Task: estimate the DFT-PBE result for In2WO4 in I-42d.
Answer: total magnetic moment per atom 0.0 μB/atom

Task: estimate the DFT-PBE result for Cs3AlBi2 in Ibam.
Answer: calculated band gap 0.1 eV

Task: estimate the DFT-PBEsol result for MgRh2H6 in I4/mmm (compare: mixture).
Answer: V0 (PBEsol) 8.58 Å^3/atom and PBEsol formation enthalpy ΔHf at 0 K -0.139 eV per atom

Task: estimate the DFT (r2SCAN) result for MgSiF6 in P21/c.
Answer: mass density 3.03 g cm⁻³, decomposition energy (negative if stable) -59 meV atom⁻¹ and cohesive energy (E_coh) 5.07 eV per atom

Task: estimate the r²SCAN+rVV10 result for Sr2Ni2GeP in Pnma.
Answer: calculated band gap 0.0 eV

Q: What does DFT (r2SCAN) give for Na2HgS2 in C2/m?
A: The mass density is 4.09 g cm⁻³, the decomposition energy (negative if stable) is 16 meV atom⁻¹ and the cohesive energy (E_coh) is 2.62 eV per atom.

Q: What does DFT (r2SCAN) give for sodium monosilicide in C2/c?
A: The V/N is 24 Å^3/atom.
Experimentally, it has a volume of 24.23 Å³/atom (293 K, diffraction).

Q: What does DFT-PBE give for rock-salt rubidium bromide?
A: The E_f is -1.8 eV per atom.
Measurements on RbBr (Fm-3m) find a formation enthalpy of -2.017 eV/atom (298 K).